r²SCAN+D4 predicts that MgHg4S5 [I-4] has an average electron effective mass of 0.08 m₀.
LDA gives SiC [Iba2] a calculated VBM–CBM gap of 0.8 eV. Measurements on SiC (hexagonal, P63mc) find a band gap of 2.86 eV (single crystal, 300 K, indirect, optical absorption).
r²SCAN predicts that Ta2VC3 [I4/mmm] (+1.5% biaxial strain in the (001) plane) has an a-axis lattice constant of 3.145 angstrom, a unit-cell edge length c of 13.14 angstrom, a crystallographic density Dx of 11.47 g/cc, a mean distance to the closest neighbouring atom of 2.135 angstrom, a shortest C–neighbor distance in the first coordination shell of 2.109 angstrom and a longest C bond length in the first coordination shell of 2.300 angstrom.
rev-vdW-DF2 predicts that Ge2Y2Te5 [P-3m1] (-3% biaxial strain in the (0001) plane) has a strain energy Es of 14.16 meV per atom and a mean in-plane normal stress in the tension-positive convention of -2.559 GPa.
GFN1-xTB (tight binding) gives wurtzite indium nitride [P6_3mc] a mean atomic volume of 17 Å^3/atom. In experiments on it, the volume is 15.39 Å³/atom (diffraction).
PBEsol+D3 predicts that boron thiophosphate [I222] (+3.6% biaxial strain in the (001) plane) (remark: without LO-TO splitting) has a highest-frequency Γ mode without LO–TO splitting of 717 1/cm.
PBEsol gives B1 indium antimonide (+1% uniaxial strain along [111], other dimensions held) a min. optical phonon freq. at Γ (imag. as negative) of 107.0 1/cm.
PBE predicts that HfZrNb2N4 [P2/m] (+1.6% biaxial strain in the (001) plane) has an average DOS within approximately ±0.2 eV of the Fermi level of 0.351 states/eV per atom.
PET-OMat-S (machine-learned potential) gives Si4GeCSn2 [Pm] a min. optical phonon freq. at Γ (imag. as negative) of 54.92 1/cm.
r²SCAN gives Ti8CN3 [P2/m] (at 9 GPa) an a-axis lattice constant of 4.900 angstrom, a lattice constant b of 3.018 angstrom, a unit-cell edge length c of 9.771 angstrom, a crystallographic density Dx of 5.022 g/cc, a mean distance to the closest neighbouring atom of 2.048 angstrom and a shortest Ti–neighbor distance in the first coordination shell of 2.043 angstrom.
GFN1-xTB (tight binding) gives GeSi2N4 [Pm] (at 6 GPa) a mean atomic volume of 11 Å^3/atom.
PBE+D3(BJ) gives ReSSe [P-6m2] a bulk modulus B of 36 GPa.
r²SCAN predicts that Si4GeC3 [P-43m] (-1% uniaxial strain along [111]) has a strain energy Es of 1.368 meV per atom and a uniaxial stress (+ tensile, − compressive) of -3.416 GPa.
PBE+D3(BJ) gives Hf4S2Se3Te3 [P3m1] (+1% uniaxial strain along [1-100]) an average DOS within approximately ±0.4 eV of the Fermi level of 0.191 states/eV per atom, a strain energy Es of 0.630 meV per atom and a uniaxial stress (+ tensile, − compressive) of 0.888 GPa.
SevenNet-0 (machine-learned potential) predicts that CsNaBeF4 [P6_3] has a bulk modulus B of 23 GPa.
HSE06@PBE gives HfSnS4 [P3m1] (+1.5% shear strain between [1-100] and [11-20]) a calculated VBM–CBM gap of 1.9 eV.
PBE gives RhCo3 [P-6m2] a net magnetic moment μ of 1.4 μB per atom.
PBEsol gives zinc blende niobium nitride [F-43m] an average DOS within approximately ±0.2 eV of the Fermi level of 0.638 states/eV per atom and an average Fermi velocity of 3.922 10⁵ m/s.
PBE gives Ba4SrO5 [I4/mmm] an a-axis lattice constant of 3.922 angstrom, a unit-cell edge length c of 27.73 angstrom, a crystallographic density Dx of 5.584 g/cc and a mean distance to the closest neighbouring atom of 2.684 angstrom.
PBE predicts that Zr2MnCoSe2 [R3m] (-3% biaxial strain in the (0001) plane) has an a-axis lattice constant of 4.035 angstrom, a unit-cell edge length c of 20.90 angstrom, a crystallographic density Dx of 7.678 g/cc, a mean distance to the closest neighbouring atom of 2.486 angstrom, a shortest Zr–neighbor distance in the first coordination shell of 2.507 angstrom and a longest Zr bond length in the first coordination shell of 2.875 angstrom.
SCAN predicts that Rh2O3(II)-type indium oxide (+1.5% biaxial strain in the (001) plane, other dimensions held) (remark: doubtful) has a mh* (harmonic average over directions) of 2.268 m₀.
PBE gives SrNiAs [P213] a net magnetic moment μ of 0.0 μB per atom.
PBEsol predicts that InAlO3 [R3m] (remark: doubtful) has an average DOS within approximately ±0.2 eV of the Fermi level of 0.148 states/eV per atom.
LDA predicts that Al2PAs [R-3m] has an average DOS within approximately ±0.2 eV of the Fermi level of 0.325 states/eV per atom and an average Fermi velocity of 7.164 10⁵ m/s.